First-principles data

Calculations on wurtzite indium antimonide with DFT (PBEsol) (remark: without LO-TO splitting) yield a highest optical phonon frequency at Γ of 175 1/cm. Measurements on InSb (F-43m) find a highest zone-centre phonon of 179.5 cm⁻¹ (300 K, THz-TDS and far-FTIR reflectivity). Calculations on CsSnI2Br perovskite (P4/mmm) (-2% uniaxial strain along [100]) with PET-OMat-S (machine-learned potential) yield an atomic volume of 46.2 A^3/atom. Calculations on trigonal PtVHfTe₆ (No. 156) with DFT (LDA) yield a net magnetization of 0.16 Bohr magnetons per atom. Calculations on InGaS2 (R3m) with PBE+D3(BJ) yield an elastic stiffness coefficient c13 of 12.26 GPa, an elastic stiffness coefficient c33 of 38.09 GPa and an elastic stiffness coefficient c44 of 10.38 GPa. Calculations on orthorhombic Zr₂LaNaO₆ (No. 51) (biaxial ε_∥ = +3.6%, (010) plane) with DFT (PBE) yield an average electron effective mass of 0.80 m_e. With DFT (r2SCAN), we obtain for W2S3Se (Cm) (+1% biaxial strain in the (100) plane) (remark: doubtful: it includes the strain energy of another functional's geometry) a strain energy E_s of -3.274 meV atom⁻¹. With rev-vdW-DF2, we obtain for beta-tin selenide (biaxial ε_∥ = -0.8%, (010) plane) an atomic volume of 26.4 A^3/atom. Experimentally, unstrained SnSe (Fm-3m) has a volume of 27.27 Å³/atom (diffraction). Calculations on trigonal MoSeTe (No. 164) (biaxial ε_∥ = +2%, (0001) plane) with PET-OMAD-S+D3(BJ) (machine-learned potential) yield a strain energy E_s of 9.492 meV atom⁻¹ and a mean in-plane stress (negative in compression) of 3.592 GPa.